Ba2BiLi2Sb [P-6m2, #187], (11-20) face, t_film = 4.9 Å | PBEsol | VBM depth below vacuum 2.75 eV
MgMoZr2 [P4/mmm, #123], (110) face, t_film = 7.2 Å | mBEEF | density of states within about 0.2 eV of the Fermi energy 1.123 states/eV per atom
As2BaCrCu [I-4m2, #119] | HSE06 | calculated bandgap energy 0.00 eV
Al7As5N2 [Cm, #8], Se substitutional on As (Se(As)) (site 3 of 3), 1 of 10 replaced | r2SCAN | cell parameter a 6.376 Å | unit-cell edge length b 26.75 Å | cell length c 3.744 Å | ⟨dNN⟩ (dopant site, 4-fold coordination) 2.534 Å | volume change per atom 0.099 %
BaCa2Sn [Cmcm, #63], (001) face, t_film = 9.0 Å | r2SCAN+SOC (remark: doubtful: it includes the strain energy of another functional's geometry) | E_surf 0.62 J/m^2
F6InLa [Fm-3m, #225], Cl substitutional on F (Cl(F)), 1 of 24 replaced | HSE06 | calculated largest gap near EF 6.630 eV | calculated HOMO-LUMO energy gap ΔEHL 6.630 eV
BrFr2N2 [C2/m, #12], (010) face, t_film = 7.4 Å | r2SCAN | average nearest-neighbour interatomic distance 2.475 Å | distance between the top and bottom atomic planes of the slab 5.369 Å | smallest interatomic separation 1.149 Å
sellaite (magnesium difluoride), (110) face, t_film = 9.8 Å | r2SCAN+D4 | electron affinity 2.35 eV
CdHg4SSeTe3 [Pm, #6] | Stillinger-Weber (force field) | Hill shear modulus 17.43 GPa | Young's modulus (Voigt–Reuss–Hill average) 46.64 GPa | Γ-point frequency of the computational cell's topmost phonon branch 318.9 cm⁻¹ | excess enthalpy over a mechanical mixture of R3m CdHg4Se2Te3 and R3m CdHg4S2Te3 -0.480 meV per atom | Poisson's ratio (Hill) 0.338 | polycrystalline longitudinal sound velocity 3.057 km/s
O6PbSnTi2 [I4mm, #107] | QSGW | onset energy of strong light absorption (abs. coeff. 10/μm) 4.332 eV | R(589 nm) 15.92 % | real part of the complex refractive index at 589 nm 2.328 | optical constant k at λ = 589 nm 0.000 | real part of the complex refractive index at 193 nm 2.878 | optical constant k at λ = 193 nm 0.939
Ni3Zn2Zr [P-3m1, #164] | PBEsol | elastic modulus C33 222.3 GPa | elastic modulus C44 24.55 GPa | Poisson's ratio (Hill) 0.430 | polycrystalline longitudinal sound velocity 4.777 km/s | polycrystalline shear wave velocity 1.679 km/s | Debye temperature ΘD from the average sound velocity 241.9 K
Ga2Ru [Fddd, #70], (001) face, t_film = 13.0 Å | PBEsol | work function 4.48 eV
AgMgSr, (100) film, around 9 Å in thickness, indices relative to the ordered structure's axes | BLYP | density of states within about 0.2 eV of the Fermi energy 0.567 states/eV per atom
chalcopyrite magnesium silicon arsenide | HSE06 | cell parameter a 5.920 Å | cell length c 10.69 Å [measured: a = 5.908, c = 10.6 Å]
O3SnTa [C2, #5], (100) face, t_film = 7.7 Å | PBEsol | calculated lowest direct bandgap 0.560 eV
TlI3 [Pnma], (001) surface, 9.6 Å film | PBEsol | E_surf 0.09 J/m^2
Hf3Si [Pm-3n, #223], Ge substitutional on Si (Ge(Si)), dopant: Ge, 12.5% | r2SCAN | density of states within about 0.4 eV of the Fermi energy 1.013 states/eV per atom
Mo4S2Te5Se [Pm] | HSE06 | mh* (harmonic average over directions) 1.586 m0
AlCaFGeO4 [C2/c, #15] | PBE0 | atomic volume 11.5 Å³/atom
FeNi6Pd2 [C2/m, #12], (010) face, t_film = 3.6 Å | HSE03 (remark: doubtful: it includes the strain energy of another functional's geometry) | E_surf 1.57 J/m^2
CoRhTaZn [F-43m, #216], neutral Ta-on-Co antisite defect (Ta(Co)), relative to the pure elements, supercell of 32 atoms | BEEF-vdW (remark: doubtful: it includes the strain energy of another functional's geometry) | defect formation enthalpy ΔHf 1.59 eV
L10 RhV, (110) face, t_film = 9.5 Å | PBEsol | work function 4.63 eV
Al2Ga4N3P3 [P2, #3], Si substitutional on Al (Si(Al)) (site 1 of 2), 1 of 8 replaced | HSE06 | calculated HOMO-LUMO energy gap ΔEHL 0.000 eV
Ag6Al6La [C2/m, #12], neutral vacancy on the Ag sublattice (V(Ag)) (site 1 of 3), 26-atom simulation cell | HSE06 | density of states within about 0.4 eV of the Fermi energy 0.260 states/eV per atom
Co3Ge2Ru3Si4 [Amm2, #38], neutral vacancy on the Co sublattice (V(Co)) (site 2 of 3), relative to the pure elements, supercell of 36 atoms | PET-OMat-S (machine-learned potential) | defect formation enthalpy ΔHf 0.79 eV
Cr2MnO8Ta, (010) film, around 10 Å in thickness, indices relative to the ordered structure's axes | HSE06 (remark: not the ground state) | calculated bandgap energy 0.00 eV
CGe2Si3 [Cm, #8], neutral vacancy on the Si sublattice (V(Si)) (site 2 of 3), 36-atom simulation cell | HSE06 | density of states within about 0.4 eV of the Fermi energy 0.064 states/eV per atom
InKP [P-1, #2] | r2SCAN+D3(BJ) (remark: doubtful) | me* 0.40 m0
CuAu-ordered CuInS2 [P-4m2] | GW (G0W0@HSE06) | calculated largest gap near EF 0.753 eV | calculated HOMO-LUMO energy gap ΔEHL 0.753 eV [measured: CuInS2 (tetragonal, I-42d): band gap 1.5 eV (direct)]
AsLa2Te [P4/mmm, #123], (110) face, t_film = 12.5 Å | r2SCAN | average nearest-neighbour interatomic distance 3.077 Å | distance between the top and bottom atomic planes of the slab 10.10 Å | smallest interatomic separation 2.925 Å
SiO2 [I-42d], Pt substituting for Si, 1 in 16 | SevenNet-0+D3(BJ) (machine-learned potential) | ΔE_sub 9.74 eV
As5Ga3In3P [Cm, #8] | PBEsol | Hill shear modulus 33.04 GPa | Young's modulus (Voigt–Reuss–Hill average) 84.26 GPa | Poisson's ratio (Hill) 0.275 | calculated Vickers hardness (empirical relation) 4.990 GPa